Crystal & Symmetry & Case & Theory & Remark & Top optical phonon [cm⁻¹] & experiment \\
\hline
CdHgSTe & P3m1, no. 156 & uniaxial strain ε = -0.75% along [11-20] & GGA-PBEsol & without LO-TO splitting & 241 & - \\
Ni4GeSi3 & R3 & - & MACE-MPA-0 (machine-learned potential) & without LO-TO splitting & 351 & - \\
h-BN & - & +0.75% biaxial strain parallel to (0001) & r2SCAN+rVV10 & without LO-TO splitting & 1327 & unstrained BN (hexagonal, P63/mmc): highest zone-centre phonon 1370 cm⁻¹ (Lorentz oscillator parameters from literature infrared data) \\
anatase TiO2 & I41/amd & +3% biaxial strain in the (001) plane & GGA-PBEsol & without LO-TO splitting & 558 & unstrained TiO2 (anatase, I41/amd): highest zone-centre phonon 639 cm⁻¹ (powder, Raman) \\
NaNbSe2 (sodium niobium selenide) & P6_3/mmc, no. 194 & -1.2% biaxial strain parallel to (0001) & GGA-PBEsol & without LO-TO splitting & 321 & - \\
Hg5S2Se2Te & I-4m2 & - & Stillinger-Weber (force field) & without LO-TO splitting & 339 & - \\
β-GaSe & P6_3/mmc, no. 194 & +0.8% biaxial strain parallel to (0001) & PBE+D3(BJ) & without LO-TO splitting & 300 & unstrained GaSe (hexagonal layered (beta), P63/mmc): highest zone-centre phonon 306.4 cm⁻¹ (single crystal, Raman scattering) \\
AsIn6P5 & C222, no. 21 & -2.4% biaxial (001) strain at constant perpendicular cell length & PET-MAD-S 1.6 (machine-learned potential) & without LO-TO splitting & 347 & - \\
InAlP2 (indium aluminum phosphide) & P-4m2, no. 115 & +1.6% biaxial strain parallel to (001) & r²SCAN & without LO-TO splitting & 403 & - \\
Ni & P6_3/mmc, no. 194 & - & EAM (force field) & without LO-TO splitting & 316 & - \\
SnGe (tin germanide) & I-4m2, no. 119 & - & GGA-PBEsol & without LO-TO splitting & 238 & - \\
pyrochlore Y2Hf2O7 & Fd-3m & at 8 GPa & GGA-PBEsol & without LO-TO splitting & 832 & - \\